{"compound": "WMo2", "space_group": "P-3m1", "system": "+2.4% biaxial strain in the (0001) plane", "method": "r2SCAN", "calculated band gap [eV]": 0.00}
{"compound": "thortveitite-type indium germanate", "space_group": "C2/m, No. 12", "system": "at 6 GPa", "method": "GLLB-SC", "calculated band gap [eV]": 4.61, "experiment": "In2Ge2O7 (C2/m) at ambient pressure: band gap = 4.43 eV"}
{"compound": "InGa₃Se₄", "space_group": "P3m1, No. 156", "system": "-2.4% uniaxial deformation along [112̄0]", "method": "HSE06+D3(BJ)", "calculated band gap [eV]": 1.58}
{"compound": "CoZnO₂", "space_group": "P6̄m2, No. 187", "method": "r2SCAN", "calculated band gap [eV]": 0.00}
{"compound": "W3Mo5N8", "space_group": "P-6m2", "system": "at 8 GPa", "method": "r2SCAN", "calculated band gap [eV]": 0.00}
{"compound": "GeSSe", "system": "sheet", "method": "HSE06", "calculated band gap [eV]": 0.64}
{"compound": "platinum ditelluride", "system": "sheet", "method": "HSE06", "calculated band gap [eV]": 1.14}
{"compound": "Ti2TaVS8", "space_group": "Cmm2", "method": "HSE06", "calculated band gap [eV]": 0.00}
{"compound": "Si₂C₃", "space_group": "I4̄m2, No. 119", "system": "-2.4% uniaxial deformation along [001]", "method": "HSE06", "calculated band gap [eV]": 2.17}
{"compound": "Y₂Ga₂AlInN₆", "space_group": "P1, No. 1", "system": "P1 ordering, 43% unlike pairs", "method": "HSE06+D3(BJ)-ATM", "calculated band gap [eV]": 3.23}
{"compound": "SnGeO₄", "space_group": "Cmmm, No. 65", "system": "+1.6% uniaxial deformation along [100]", "method": "HSE06@PBE", "calculated band gap [eV]": 2.24}
{"compound": "rutile germanium dioxide", "system": "-1.6% uniaxial deformation along [100]", "method": "HSE06@PBE", "calculated band gap [eV]": 3.01, "experiment": "unstrained GeO2 (rutile, P42/mnm): optical gap = 5.35 eV (direct-allowed transition)"}
{"compound": "CdZn3", "space_group": "Pmm2", "system": "+1.6% uniaxial strain along [010], other dimensions held", "method": "PBEsol", "remark": "doubtful: it relaxed to a cell whose proportions differ from the given one's by over 8%", "calculated band gap [eV]": 0.00}
{"compound": "Sr₂HfSnO₆", "space_group": "C2/m, No. 12", "method": "r2SCAN", "calculated band gap [eV]": 4.59}
{"compound": "Mn₂OSe", "space_group": "C2, No. 5", "system": "using the Cu₂OSe cell parameters", "method": "PBE", "calculated band gap [eV]": 0.00}
{"compound": "BiSc₃SeTe₅", "system": "sheet", "method": "PBEsol", "calculated band gap [eV]": 0.67}
{"compound": "gallium phosphide", "space_group": "P6₃mc, No. 186", "system": "using the GaAs cell parameters", "method": "WC", "calculated band gap [eV]": 0.76, "experiment": "GaP (P63mc): band gap = 2.19 eV (nanostructure, film, 10 K, photoluminescence excitation)"}
{"compound": "Zn₃PBi", "space_group": "Pmm2, No. 25", "system": "(001) in-plane biaxial strain of +2.4%", "method": "PBEsol", "calculated band gap [eV]": 0.00}
{"compound": "Sc₂Ge₂Te₅", "space_group": "P3̄m1, No. 164", "method": "LDA", "calculated band gap [eV]": 0.69}
{"compound": "Y₂OTe₂", "space_group": "P6̄m2, No. 187", "system": "-1% uniaxial deformation along [0001]", "method": "PBE", "calculated band gap [eV]": 0.63}
{"compound": "Ti2Mo3Ni", "space_group": "Cm", "method": "PBE", "calculated band gap [eV]": 0.00}
{"compound": "WMoO₆", "space_group": "P4mm, No. 99", "system": "(001) in-plane biaxial strain of -1.6%", "method": "HSE06@PBE", "calculated band gap [eV]": 1.81}
{"compound": "SnWO5", "space_group": "Amm2", "system": "+2% biaxial strain in the (010) plane, other dimensions held", "method": "HSE03", "calculated band gap [eV]": 1.00}
{"compound": "Si₃As₄", "space_group": "Fd3̄m, No. 227", "method": "HSEsol", "calculated band gap [eV]": 0.00}